DFT results

NaYS2 [R-3m] | HSE | calculated electronic band gap: 3.27 eV; vs expt.: NaYS2 (R-3m): band gap = 4.01 eV (doped, band edge in photoluminescence excitation)